{"formula": "zinc-blende GaAs", "sg": "F-43m", "experiment": "shear modulus = 46.6 GPa, Young's modulus = 116 GPa, Poisson's ratio = 0.24, C11 = 122.1 GPa (zincblende), C12 = 53.4 GPa (zincblende)", "xc": "BEEF-vdW", "isotropic shear modulus [GPa]": 39.2, "aggregate Young's modulus [GPa]": 95.4, "isotropic transverse contraction ratio": 0.216, "C11 [GPa]": 93.1, "C12 [GPa]": 37.5, "C13 [GPa]": 37.5}
{"formula": "NbN", "sg": "Fm-3m", "experiment": "shear modulus = 165 GPa (Voigt average of elastic constants measured by neutron scattering), Young's modulus = 360 GPa (cubic, 298 K), Poisson's ratio = 0.26 (sound velocity), C11 = 608 GPa (295 K, neutron scattering), C12 = 134 GPa (295 K, neutron scattering)", "xc": "DFT (LDA)", "isotropic shear modulus [GPa]": 148, "aggregate Young's modulus [GPa]": 390, "isotropic transverse contraction ratio": 0.316, "C11 [GPa]": 783, "C12 [GPa]": 138, "C13 [GPa]": 138}
{"formula": "Cs2CuCl4", "sg": "Pnma", "xc": "DFT (LDA)", "isotropic shear modulus [GPa]": 5.49, "aggregate Young's modulus [GPa]": 15.1, "isotropic transverse contraction ratio": 0.371, "C11 [GPa]": 31.8, "C12 [GPa]": 9.4, "C13 [GPa]": 16.2}
{"formula": "CaF2", "sg": "Fm-3m", "experiment": "shear modulus = 42.7 GPa, Young's modulus = 110 GPa, Poisson's ratio = 0.28 (fluorite), C11 = 164 GPa, C12 = 46 GPa (293 K)", "xc": "r²SCAN0", "isotropic shear modulus [GPa]": 46.5, "aggregate Young's modulus [GPa]": 119, "isotropic transverse contraction ratio": 0.285, "C11 [GPa]": 177, "C12 [GPa]": 50.1, "C13 [GPa]": 50.1}
{"formula": "Na3Li(SO4)2·6H2O", "sg": "R3c", "xc": "PBE0", "isotropic shear modulus [GPa]": 15.4, "aggregate Young's modulus [GPa]": 39.6, "isotropic transverse contraction ratio": 0.284, "C11 [GPa]": 53.5, "C12 [GPa]": 21.5, "C13 [GPa]": 17.9}
{"formula": "InN", "experiment": "C12 = 104 GPa (298 K); InN (P63mc): C11 = 225 GPa (film, grazing-incidence inelastic x-ray scattering), C13 = 108 GPa (film, grazing-incidence inelastic x-ray scattering)", "xc": "B3LYP", "isotropic shear modulus [GPa]": 62.4, "aggregate Young's modulus [GPa]": 161, "isotropic transverse contraction ratio": 0.293, "C11 [GPa]": 221, "C12 [GPa]": 95.5, "C13 [GPa]": 76.7}
{"formula": "tetragonal WSi2", "sg": "I4/mmm", "experiment": "shear modulus = 204 GPa, Young's modulus = 467.9 GPa, Poisson's ratio = 0.14, C11 = 442.8 GPa, C12 = 121.7 GPa, C13 = 81 GPa", "xc": "revTPSS", "isotropic shear modulus [GPa]": 207, "aggregate Young's modulus [GPa]": 482, "isotropic transverse contraction ratio": 0.166, "C11 [GPa]": 453, "C12 [GPa]": 135, "C13 [GPa]": 104}
{"formula": "rock-salt RbCl", "sg": "Fm-3m", "experiment": "shear modulus = 7.64 GPa (rock salt, 300 K, Hill average of single-crystal elastic constants, ultrasonic pulse), Young's modulus = 19.73 GPa (NaCl structure, polycrystal, 298 K, Voigt-Reuss-Hill average of single-crystal constants, from single-crystal elastic constants), Poisson's ratio = 0.29 (cubic, 293 K, polycrystalline average calculated from single-crystal elastic data), C11 = 36.45 GPa (rock salt, single crystal), C12 = 6.49 GPa (NaCl type, single crystal, 4.2 K)", "xc": "revTPSS", "isotropic shear modulus [GPa]": 7.56, "aggregate Young's modulus [GPa]": 19.2, "isotropic transverse contraction ratio": 0.269, "C11 [GPa]": 31.5, "C12 [GPa]": 5.1, "C13 [GPa]": 5.1}
{"formula": "bcc Ta", "experiment": "shear modulus = 70 GPa, Young's modulus = 186 GPa (wire), Poisson's ratio = 0.342 (fiber), C11 = 267 GPa (bcc), C12 = 157 GPa (bcc, single crystal, 300 K, adiabatic)", "xc": "B3LYP", "isotropic shear modulus [GPa]": 67.5, "aggregate Young's modulus [GPa]": 182, "isotropic transverse contraction ratio": 0.348, "C11 [GPa]": 274, "C12 [GPa]": 162, "C13 [GPa]": 162}
{"formula": "rock-salt NaI", "experiment": "shear modulus = 8.59 GPa, Young's modulus = 21.85 GPa (NaCl structure, polycrystal, 298 K, Voigt-Reuss-Hill average of single-crystal constants, from single-crystal elastic constants), Poisson's ratio = 0.28 (single crystal, 300 K, isotropic average of handbook single-crystal elastic constants), C11 = 30.07 GPa (300 K), C12 = 8.8 GPa (295 K)", "xc": "optB88-vdW", "isotropic shear modulus [GPa]": 10.1, "aggregate Young's modulus [GPa]": 25.4, "isotropic transverse contraction ratio": 0.260, "C11 [GPa]": 37.5, "C12 [GPa]": 7.7, "C13 [GPa]": 7.7}
{"formula": "Lu2O3", "sg": "Ia-3", "experiment": "shear modulus = 69.31 GPa (Mn2O3 type, polycrystal, 293 K, 96% dense, resonance), Young's modulus = 178 GPa (ceramic), Poisson's ratio = 0.287 (polycrystal, 95.7% dense, 293 K, sonic resonance)", "xc": "DFT (r2SCAN)", "isotropic shear modulus [GPa]": 74.2, "aggregate Young's modulus [GPa]": 192, "isotropic transverse contraction ratio": 0.294, "C11 [GPa]": 239, "C12 [GPa]": 114, "C13 [GPa]": 114}
{"formula": "Bi2MnTe4", "sg": "R-3m", "xc": "DFT-PBEsol", "isotropic shear modulus [GPa]": 20.5, "aggregate Young's modulus [GPa]": 51.5, "isotropic transverse contraction ratio": 0.256, "C11 [GPa]": 69.6, "C12 [GPa]": 22.5, "C13 [GPa]": 24.3}
{"formula": "wolframite NbInO4", "xc": "revTPSS", "isotropic shear modulus [GPa]": 62.6, "aggregate Young's modulus [GPa]": 167, "isotropic transverse contraction ratio": 0.335, "C11 [GPa]": 250, "C12 [GPa]": 143, "C13 [GPa]": 143}
{"formula": "orthorhombic Bi2S3", "experiment": "Young's modulus = 41.5 GPa", "xc": "rev-vdW-DF2", "isotropic shear modulus [GPa]": 19.3, "aggregate Young's modulus [GPa]": 49.3, "isotropic transverse contraction ratio": 0.277, "C11 [GPa]": 46.2, "C12 [GPa]": 23.8, "C13 [GPa]": 20.3}
{"formula": "galaxite (Al2MnO4)", "experiment": "shear modulus = 88.7 GPa (single crystal, Brillouin scattering), C11 = 271.3 GPa (single crystal, Brillouin scattering), C12 = 164.8 GPa (single crystal, Brillouin scattering)", "xc": "DFT (LDA)", "isotropic shear modulus [GPa]": 77.5, "aggregate Young's modulus [GPa]": 207, "isotropic transverse contraction ratio": 0.335, "C11 [GPa]": 295, "C12 [GPa]": 166, "C13 [GPa]": 166}
{"formula": "EuO", "sg": "Fm-3m", "experiment": "C11 = 192 GPa (78 K), C12 = 42 GPa (ultrasonic velocity)", "xc": "DFT (LDA)", "isotropic shear modulus [GPa]": 78.1, "aggregate Young's modulus [GPa]": 195, "isotropic transverse contraction ratio": 0.246, "C11 [GPa]": 276, "C12 [GPa]": 53.5, "C13 [GPa]": 53.5}
{"formula": "rhombohedral Bi2Te3", "sg": "R-3m", "experiment": "shear modulus = 18 GPa (polycrystal, 300 K, resonant ultrasound), Young's modulus = 47 GPa (polycrystal, 300 K, resonant ultrasound), C11 = 68.47 GPa (single crystal, 300 K), C12 = 21.77 GPa (single crystal, 300 K), C13 = 27.04 GPa (single crystal, 300 K)", "xc": "r²SCAN+D4", "isotropic shear modulus [GPa]": 16.8, "aggregate Young's modulus [GPa]": 41.6, "isotropic transverse contraction ratio": 0.237, "C11 [GPa]": 67.2, "C12 [GPa]": 17.7, "C13 [GPa]": 15.6}
{"formula": "half-Heusler CoZrSb", "sg": "F-43m", "experiment": "Young's modulus = 201 GPa", "xc": "BEEF-vdW", "isotropic shear modulus [GPa]": 76.6, "aggregate Young's modulus [GPa]": 192, "isotropic transverse contraction ratio": 0.256, "C11 [GPa]": 259, "C12 [GPa]": 68.1, "C13 [GPa]": 68.1}
{"formula": "ScSmO3", "sg": "Pnma", "xc": "PBE0", "isotropic shear modulus [GPa]": 90.6, "aggregate Young's modulus [GPa]": 232, "isotropic transverse contraction ratio": 0.282, "C11 [GPa]": 319, "C12 [GPa]": 121, "C13 [GPa]": 130}
{"formula": "cubic Laves phase LaAl2", "sg": "Fd-3m", "experiment": "C11 = 144 GPa", "xc": "optB88-vdW", "isotropic shear modulus [GPa]": 43.7, "aggregate Young's modulus [GPa]": 108, "isotropic transverse contraction ratio": 0.234, "C11 [GPa]": 137, "C12 [GPa]": 32.8, "C13 [GPa]": 32.8}
{"formula": "Be2C", "sg": "Fm-3m", "experiment": "Young's modulus = 350 GPa (cubic, 293 K), Poisson's ratio = 0.1", "xc": "AM05", "isotropic shear modulus [GPa]": 237, "aggregate Young's modulus [GPa]": 513, "isotropic transverse contraction ratio": 0.0835, "C11 [GPa]": 577, "C12 [GPa]": 19.2, "C13 [GPa]": 19.2}
{"formula": "topaz-OH (Al2SiO6H2)", "sg": "Pnma", "xc": "vdW-DF2", "isotropic shear modulus [GPa]": 97.9, "aggregate Young's modulus [GPa]": 239, "isotropic transverse contraction ratio": 0.222, "C11 [GPa]": 315, "C12 [GPa]": 73.6, "C13 [GPa]": 105}
{"formula": "rock-salt RbBr", "sg": "Fm-3m", "experiment": "shear modulus = 6.46 GPa (NaCl structure, polycrystal, 298 K, Voigt-Reuss-Hill average of single-crystal constants, from single-crystal elastic constants), Young's modulus = 17 GPa (polycrystal, 298 K), Poisson's ratio = 0.298 (isotropic average of measured elastic constants), C11 = 31.4 GPa (NaCl type, single crystal, 298 K), C12 = 5 GPa (295 K)", "xc": "DFT-PBEsol", "isotropic shear modulus [GPa]": 6.95, "aggregate Young's modulus [GPa]": 17.9, "isotropic transverse contraction ratio": 0.286, "C11 [GPa]": 33.4, "C12 [GPa]": 4.2, "C13 [GPa]": 4.2}
{"formula": "GaSb", "experiment": "shear modulus = 35.4 GPa (zincblende, isotropic polycrystal average), Young's modulus = 88 GPa (zincblende, isotropic polycrystal average), Poisson's ratio = 0.3 (sphalerite), C11 = 88.4 GPa (at 298 K, from ultrasonic wave velocities), C12 = 40.4 GPa (cubic, 298 K)", "xc": "BEEF-vdW", "isotropic shear modulus [GPa]": 27.4, "aggregate Young's modulus [GPa]": 67.1, "isotropic transverse contraction ratio": 0.224, "C11 [GPa]": 66.3, "C12 [GPa]": 27.5, "C13 [GPa]": 27.5}